Calculated properties

When ordered Sc₀.₇₅In₀.₂₅N (space group Cmmm) is calculated with PET-OMat-S+D3(BJ) (machine-learned potential), the relative energy E_rel (reference: P2/m ordering) is -0.785 meV/atom. We ran DFT (PBE) on YIn₂N₃ (space group P3̄m1) (remark: doubtful) and found that its low-frequency dielectric constant is 45. When ordered CdS₀.₇₅Te₀.₂₅ (space group P3m1) (-3.6% biaxial strain in the (0001) plane) is calculated with PET-MAD-S 1.6 (machine-learned potential), the strain-induced change in total energy is 19.30 meV/atom and the mean in-plane stress (negative in compression) is -3.168 GPa. We ran DFT (PBEsol) on Fe₂CoNi (space group I4̄m2) and found that its density of states within about 0.2 eV of the Fermi energy is 0.881 states/eV per atom, its mean magnitude of the group velocity on the Fermi surface is 2.835 10⁵ m/s, its spin polarization near the Fermi level is -45.76 %, its maximum local spin moment is 2.525 μB, its unscreened plasma energy averaged over polarisation directions is 5.570 eV and its intraband plasma frequency ω_p (E ∥ ab) is 5.597 eV. When CuZn₅Te₆ (space group P3m1) is calculated with PET-OMat-S (machine-learned potential), the formation energy from the elements is -0.4 eV per atom. We ran PBE+U on MnNiB₃O₇ (space group Cmme) and found that its volume is 9 Å3/atom. When ordered Hf₀.₂Zr₀.₂Ti₀.₆N (space group Imm2) is calculated with PET-OMat-S (machine-learned potential) (remark: without LO-TO splitting), the ω_max(Γ) is 566 cm-1. When A15 Mo₃Pt (space group Pm3̄n) (-1% biaxial strain in the (111) plane) is calculated with PET-MAD-S 1.6 (machine-learned potential), the volume is 15 Å3/atom. Experiment gives unstrained Mo3Pt (Pm-3n) a volume of 15.50 Å³/atom (diffraction). When GaTiTaO6 (space group P42nm) (at 7.5 GPa) is calculated with r²SCAN0, the calculated E_g is 4.6 eV. We ran r²SCAN+rVV10 on CsCl-type LiAg (space group Pm-3m) and found that its density of states within about 0.2 eV of the Fermi energy is 0.282 states/eV per atom. When CoMo (space group R-3m) is calculated with MACE-MPA-0 (machine-learned potential) (remark: not the ground state), the volume is 13 Å3/atom. When a sheet of WS2 (-0.5% biaxial strain in its plane) is calculated with HSE06 hybrid DFT, the calculated E_g is 2.5 eV. When Rh2O3(II)-type In₂O₃ (+0.5% biaxial strain in the (001) plane) is calculated with DFT (PBE), the average electron effective mass is 0.12 m_0. As measured, unstrained In2O3 (Ia-3) has an electron mass of 0.3 m_e (crystalline). We ran rSCAN on TiRuO₄ (space group P2₁/c) and found that its density of states within about 0.4 eV of the Fermi energy is 0.392 states/eV per atom, its spin polarization near the Fermi level is -72.54 % and its maximum local spin moment is 1.478 μB. We ran DFT (PBEsol) on Co₃Pt₃Al₂ (space group Fmmm) (spins ferromagnetic) and found that its magnetic moment is 0.6 μ_B/atom. When an ultrathin sheet of TaS₂ (+1.5% biaxial strain in its plane) is calculated with DFT (PBEsol), the workfunction is 6.0 eV. When MnCo6Pt (space group P4/mmm) is calculated with DFT (PBE), the magnetic moment is 1.3 μ_B/atom. When TiO₂-B is calculated with DFT-LDA, the formation energy from the elements is -3.4 eV per atom. In the lab, TiO2 (phase not stated) shows a formation enthalpy of -912 kJ/mol (298 K). When CsCl-type MgRh (space group Pm3̄m) is calculated with DFT (PBEsol), the mean magnitude of the group velocity on the Fermi surface is 5.988 10⁵ m/s. We ran PBE+D3(BJ) on RbC₈ (space group P6/mmm) (+1.5% biaxial strain in the (0001) plane) and found that its density of states within about 0.2 eV of the Fermi energy is 0.240 states/eV per atom. When WMo3S8 (space group Cm) (+0.5% uniaxial strain along [001]) is calculated with PBE+D3(BJ) (remark: without LO-TO splitting), the ω_max(Γ) is 467 cm-1. We ran DFT-LDA on B₂NP (space group P3m1) and found that its bulk modulus B_0 is 229 GPa. When Sr2AsF (space group P4/mmm) is calculated with r2SCAN meta-GGA, the formation energy from the elements is -2.4 eV per atom. When AlB₂N₃ (space group P6₃mc) (+1% biaxial strain in the (0001) plane) is calculated with DFT-LDA, the strain-induced change in total energy is 3.021 meV/atom and the mean in-plane stress (negative in compression) is 6.883 GPa. When P2V2O7 (space group P21/c) is calculated with r2SCAN meta-GGA, the maximum local spin moment is 2.660 μB. We ran DFT (PBE) on ordered Zr₀.₅Ti₀.₅O₂ (space group P2₁/m) (at 5 GPa) and found that its average electron effective mass is 1.07 m_0. We ran HSE06@PBE on spinel CdY₂Se₄ and found that its calculated E_g is 1.5 eV. When ordered Ge₀.₃₇₅Si₀.₆₂₅ (space group Amm2) (-0.8% uniaxial strain along [010]) is calculated with GFN1-xTB (tight binding), the volume is 23 Å3/atom. We ran PBE+U on Cs2KMnF7 (space group P4/mbm) and found that its magnetic moment is 0.3 μ_B/atom. We ran r2SCAN meta-GGA on MgZnO2 (space group C2/m) (on the lattice of MgMnO2) and found that its mean NN distance is 2.140 Å and its average of the 6 shortest interatomic distances from the Zn site is 2.179 Å. We ran optB88-vdW on WReSe₄ (space group P2₁/m) (at 4 GPa) and found that its volume is 20 Å3/atom. When Fe₂Co₃Pd₃ (space group Fmmm) is calculated with MACE-MPA-0 (machine-learned potential), the G_Hill is 83.50 GPa and the VRH-averaged elastic modulus E is 215.8 GPa.